First-principles data

r²SCAN, at 300 K with vibrations gives Ba₂LaSbO₆ (space group R-3) an equilibrium volume at 300 K (r2SCAN + phonons) of 16.33 Å^3/atom. hybrid DFT (HSE06) gives TbOCl (space group R-3m) (remark: 4f levels left out) a calculated Eg of 5.7 eV. r²SCAN+rVV10 predicts that Hg₃As₄O₁₂ (space group P-31m) has an E_f of -1.1 eV/atom. r²SCAN+rVV10 gives NaCuS (space group Cmcm) an E_f of -0.7 eV/atom. at 0 K, r²SCAN+rVV10 predicts that rhombohedral perovskite CsGeCl₃ has a largest component of the clamped Pockels tensor of 27.46 pm/V, a clamped (n³r)_max of 211.7 pm/V and a maximum ratio of clamped n³r to the dielectric constant in the field direction of 18.87 pm/V. DFT (r2SCAN) gives Ca₂RhAg (space group Fm-3m) an E_f of -0.3 eV/atom. DFT (r2SCAN) gives Sr3(SeO3)2Cl2 (space group C2) an atomic volume of 19 Å^3/atom. r²SCAN+rVV10 gives AgSb2Se3Cl (space group P21/m) an E_f of -0.4 eV/atom. Boltzmann equation in PET-MAD, on a structure that the potential relaxed and DFT didn't gives GaF3 (space group Fd-3m) (temperature: 300) a coherence fraction κC/κL at 300 K (MLIP, BTE) of 9 %, a MLIP-BTE ratio of four-phonon to total scattering for heat-conducting modes at T = 300 K of 8 % and a Λ50 at 300 K (phonon BTE, MLIP) of 30.2 nm. r²SCAN+rVV10 predicts that BaS3 (space group P-421m) has an atomic volume of 25 Å^3/atom. In the lab, BaS3 (P21212) shows a volume of 24.16 Å³/atom (diffraction). r²SCAN with independent particles and HSE06's gap, at 589 nm gives Ba₂(O₂)F₂ (space group C2/m) (gap: HSE06, wavelength: 589, thickness: 500) a sub-direct-gap refractive index n(589 nm) of 1.67 and a birefringence Δn at 589 nm for a photon energy below the direct gap of 0.081. r²SCAN+rVV10 predicts that LiSb₂As (space group P4/mmm) has a minimum plasma energy over polarizations of 6.53 eV, a solar-weighted absorptance of a planar surface of 13 % and a plasmonic FOM (−Re ε/Im ε) at 300 nm of 1.87. DFT (r2SCAN) predicts that ordered AgBr₀.₂₅Cl₀.₇₅ (space group Pm-3m) has an electron effective mass for density of states calculations of 0.272 m₀, an electron effective mass in the lightest direction of 0.275 m₀, an electron effective mass in the heaviest direction of 0.275 m₀, a CB to CB+1 separation ΔE at the CBM k-point of 1.30 eV, a density of states effective mass of holes mdh of 1.719 m₀ and a lowest hole effective mass in any crystal direction of 0.778 m₀. r²SCAN+rVV10 predicts that Rb2Mo2O7 (space group Ama2) has an E_f of -2.3 eV/atom. DFT (r2SCAN) predicts that ThGeO₄ (space group Ama2) (no spin) has an E_f of -2.9 eV/atom. DFT (r2SCAN) gives Na₃TeF (space group P6₃/mmc) a net spin moment of 0.0 μB per atom.